Computed values

r2SCANh run on Au1 K1 Se1 (Cmcm) finished: computed smallest valence-to-conduction band gap at the same k-point = 3.098 eV
GFN1-xTB (tight binding) run on Al1 As2 Ga1 (P3m1), ε_biax = +1.5% in the (0001) plane finished: mean atomic volume = 23.3 Å³ per atom
HSE06+D3 run on Bi2 S1 Se2 (R-3m) finished: computed band gap = 0.88 eV
hybrid DFT (HSE06) run on MnPbSeTe (P4mm) (remark: not the ground state; doubtful) finished: computed band gap = 0.26 eV
DFT (r2SCAN) run on Ag2 Cd1 S2 Se2 Sn1 (Fmm2) finished: lowest optical phonon frequency at Γ (imaginary shown as negative) = 28.56 cm-1
DFT (PBEsol) run on Mo1 Rh1 Ta1 Ti1 (F-43m) finished: bulk modulus B_0 = 232 GPa
r2SCAN+rVV10 run on Bi3 Ga1 Zr2 (P-4m2) finished: density of states N(E) averaged over approximately E_F ± 0.2 eV = 0.398 states/eV per atom
MACE-MPA-0 (machine-learned potential) run on TiVSi (P4/nmm), -1% uniaxial strain along [100] (remark: without LO-TO splitting) finished: top zone-centre optical mode = 375 cm-1
hybrid DFT (HSE06) run on Li1 Na1 P1 Rb1 (R3m), lattice fixed to that of RbNaLiAs finished: computed band gap = 0.63 eV
DFT (PBEsol) run on N2 Ta1 Ti3 (Imm2) finished: bulk modulus B_0 = 212 GPa
DFT (PBEsol) run on Ga2 Ge1 Rh2 (P-3m1) finished: bulk modulus B_0 = 158 GPa
PET-OMAD-S (machine-learned potential) run on Ba3 Mg2 Zn1 (P4/mmm) (remark: without LO-TO splitting) finished: top zone-centre optical mode = 154 cm-1
v2-sregTM run on F8 O1 W2 (C2/m), ε_biax = +3.6% in the (001) plane (remark: doubtful: the gap is so narrow that the bands may be crossed or inverted) finished: computed band gap = 0.11 eV
DFT (r2SCAN) run on Hf4 N2 Sn1 Zn1 (P-6m2) finished: E_f = -1.07 eV per atom
DFT-LDA run on Ga1 Ge1 Na1 S2 Se2 (C2) finished: E_f = -0.66 eV per atom
HISS run on MgSiO3 post-perovskite (Cmcm), +2.25% shear strain between [010] and [100] finished: lowest optical phonon frequency at Γ (imaginary shown as negative) = 208.8 cm-1
BLYP+U+D3(BJ) run on Ag2 C3 Cu1 N3 S3 (Cm) finished: computed band gap = 2.31 eV
hybrid DFT (HSE06) run on dibarium silicate (I4/mmm) finished: computed band gap = 4.49 eV
DFT (PBEsol) run on Al2 In1 N6 Y3 (C2/m) finished: mean atomic volume = 12.4 Å³ per atom
hybrid DFT (HSE06) run on Ag1 Zn2 Zr3 (P4/mmm), ε_biax = -0.8% in the (001) plane finished: mean atomic volume = 19.0 Å³ per atom
DFT (r2SCAN) run on Zr2CO (R-3m) finished: mean atomic volume = 12.7 Å³ per atom
hybrid DFT (HSE06) run on Ca2 Co3 Pt1 (R-3m) (remark: doubtful: the run may have ended in a false, metastable or unconverged electronic or spin state; without LO-TO splitting) finished: top zone-centre optical mode = 229 cm-1
DFT (PBEsol) run on TaWCN (Pm) finished: E_f = -0.71 eV per atom
DFT (r2SCAN) run on Al1 Ga2 N2 P1 (P3m1), ε_biax = +2% in the (11-20) plane finished: density of states N(E) averaged over approximately E_F ± 0.2 eV = 0.059 states/eV per atom, direction-averaged ω_p = 1.750 eV, orientationally averaged ρλ figure of merit = 101.0 10⁻¹⁶ Ω m², ΔE vs. the undeformed cell = 10.08 meV per atom, mean in-plane stress (negative in compression) = 5.776 GPa
r2SCAN+D3(BJ) run on calcium thioaluminate (R-3m) finished: computed band gap = 2.29 eV [lab value: CaAl2S4 (Fddd): optical gap = 4.83 eV (at 13 K, by optical absorption, on a single crystal)]
DFT (PBEsol) run on HfV2Ga4 (I4/mmm) (remark: doubtful) finished: basal-plane ρ_e-ph at 300 K = 39.91 μΩ·cm, phonon contribution to the c-axis resistivity at 300 K = 41.65 μΩ·cm, electron-phonon coupling constant λ = 0.179, electron mean free path at 300 K = 9.527 nm
DFT-LDA run on Al2 Ga1 N3 (I4/mmm), +1.6% equibiaxial strain in (001), other strain components zero finished: ΔE vs. the undeformed cell = 7.900 meV per atom, mean in-plane stress (negative in compression) = 8.829 GPa
DFT (r2SCAN) run on Hg2 Mg2 S1 Te3 (Pmm2) finished: lowest optical phonon frequency at Γ (imaginary shown as negative) = 16.97 cm-1
MS1 run on Hf1 O6 Sn1 Ti1 (P312) finished: mean atomic volume = 11.5 Å³ per atom
DFT (r2SCAN) run on Hg1 Pb1 S1 Se1 (P6_3mc) finished: mean atomic volume = 32.1 Å³ per atom
DFT (r2SCAN) run on Ca2 Ga1 N1 Rh1 (P4/mmm) finished: density of states N(E) averaged over approximately E_F ± 0.2 eV = 0.505 states/eV per atom
DFT (r2SCAN) run on Hf1 Mg2 O6 Ti1 (R3), uniaxially strained by -0.75% along [0001] (remark: without LO-TO splitting) finished: top zone-centre optical mode = 775 cm-1